crystal	space group	system	experiment	functional	remark	result
CuLaS2	P3m1, no. 156	at 1 GPa	-	DFT (PBEsol)	-	lowest optical phonon at the zone centre (negative if imaginary) 78.16 cm⁻¹; mean electronic relative permittivity 9.030; long-wavelength refractive index (mean over directions) 3.005; birefringence (extraordinary less ordinary index) -0.013
TiS2	C2/m	-	TiS2 (P-3m1): band gap 0.3 eV (give or take 0.1, an indirect gap, at an unstated temperature, by angle-resolved photoemission, on a nearly stoichiometric sample)	AM05	doubtful: the gap is so narrow that the bands may be crossed or inverted	theoretical band gap 0.07 eV
Cd3Zn2Se4Te	Cm	at 2 GPa	-	r2SCAN meta-GGA	-	lowest optical phonon at the zone centre (negative if imaginary) 33.99 cm⁻¹
AgBa4	Pm-3m, no. 221	-	-	SevenNet-0 (machine-learned potential)	-	formation energy -0.05 eV/atom
CaPdCu	Imma	-	-	r2SCAN meta-GGA	-	formation energy -0.49 eV/atom
Sn2S2SeTe	P3m1	+1% uniaxial strain along [1-100]	-	rVV10	-	density of states within about 0.2 eV of the Fermi level 0.271 states/eV per atom; energy relative to the unstrained cell 0.374 meV/atom; uniaxial stress, positive in tension 0.540 GPa
Sc2O2ClBr	P4mm	-	-	r2SCAN meta-GGA	-	electron effective mass 3.05 m_e
W2SrBa2O9	R-3m, no. 166	-	-	r2SCAN meta-GGA	-	mean electronic relative permittivity 4.452; long-wavelength refractive index (mean over directions) 2.110; birefringence (extraordinary less ordinary index) -0.127